r2SCAN run on RhPt₅ [Cmmm] finished: site moments (Rh) = 1.11 μB
r2SCAN run on TiFeGe [I4/mmm] finished: site moments (Ti) = -0.08 μB, site moments (Fe) = 2.74 μB
r2SCAN run on Bi₂PuO₄Te [P4/mmm] finished: site moments (Pu) = 3.80 μB
r2SCAN run on AcCd [Pm-3m] finished: site moments (Ac) = 0.10 μB
r2SCAN+U+rVV10 run on Cs₂KCu₂Cl₆ [C2/m] finished: site moments (Cu) = 0.31 μB
r2SCAN run on CoNi [Pmmn] finished: site moments (Co) = 1.97 μB, site moments (Ni) = 0.81 μB [experiment: CoNi (alloy, Fm-3m): ordered moment = 1.8 μB (for Co, neutron diffuse scattering), ordered moment = 0.65 μB (for Ni, neutron diffuse scattering)]
r2SCAN run on Sc₁₂RuIn₃ [P4/mmm] finished: site moments (Ru) = -0.17 μB
r2SCAN run on MnNi₂Ga₂ [P3̄m1] finished: site moments (Mn) = 3.69 μB, site moments (Ni) = 0.18 μB
r2SCAN+rVV10 run on K₄YU₃S₈ [R3̄m] finished: site moments (Y) = 0.04 μB, site moments (U) = 2.54 μB
r2SCAN+rVV10 run on Rb₂Np₂TiS₆ [C2/m] finished: site moments (Np) = 3.44 μB, site moments (Ti) = 0.46 μB
r2SCAN+rVV10 run on Rb₃LaU₂Se₆ [C2/m] finished: site moments (La) = 0.05 μB, site moments (U) = 2.68 μB
r2SCAN run on Y₈FeGa₂ [C2/m] finished: site moments (Fe) = 2.68 μB
r2SCAN+rVV10 run on K₄EuP₂S₈ [Ibam] finished: site moments (Eu) = 6.87 μB
r2SCAN run on Y₄Al₂P [C2/m] finished: site moments (Al) = -0.03 μB
r2SCAN run on Nb₆MnAl₂ [P6̄2m] finished: site moments (Mn) = 1.34 μB
r2SCAN run on SrNbSi₂O₇ [C2] finished: site moments (Nb) = 0.47 μB
r2SCAN run on Na₃Y₂MnS₆ [C2/m] finished: site moments (Mn) = 3.80 μB
r2SCAN+U+rVV10 run on Ni(PF₆)₂ [P1̄] finished: site moments (Ni) = 1.78 μB
r2SCAN run on KNa₂CrH₆ [P2₁/c] finished: site moments (Cr) = 2.10 μB
r2SCAN+U run on CeNiPuO6 [P-31c] finished: site moments (Ce) = 0.09 μB, site moments (Ni) = 1.65 μB, site moments (Pu) = 2.07 μB, site moments (O) = -0.04 μB
r2SCAN run on BaMg₂IrGe [P4/mmm] finished: site moments (Ba) = 0.08 μB, site moments (Ir) = 0.11 μB
r2SCAN+U run on Na₂Sc₂VO₆ [C2/m] finished: site moments (V) = 0.79 μB
r2SCAN run on Ta₂CrMn [Fm3̄m] finished: site moments (Ta) = -0.19 μB, site moments (Cr) = 0.69 μB, site moments (Mn) = 0.59 μB
r2SCAN run on Ba8PtAu2Zn [P2/m] finished: site moments (Zn) = 0.12 μB
r2SCAN run on La₂Co₃ [Fdd2] finished: site moments (La) = -0.20 μB
r2SCAN+rVV10 run on PdRe₂O₈ [P3̄] finished: site moments (Pd) = 1.29 μB
r2SCAN+U run on Cs3VOF5 [I4mm] finished: site moments (V) = 0.75 μB, site moments (O) = -0.10 μB
r2SCAN run on Zr₃Ti₂Au₃ [P6₃/mcm] finished: site moments (Zr) = 0.18 μB, site moments (Ti) = 0.29 μB, site moments (Au) = 0.04 μB
r2SCAN+rVV10 run on Rb₄RhTeCl₁₂ [P4/mmm] finished: site moments (Rh) = 0.43 μB
r2SCAN run on Ca₂AmNbO₆ [Pc] finished: site moments (Am) = 5.32 μB
r2SCAN run on Fe₃Ni₁₂Pd [P4/mmm] finished: site moments (Pd) = 0.19 μB
r2SCAN run on scheelite-type NaGdW₂O₈ [I4̄] finished: site moments (Gd) = 6.90 μB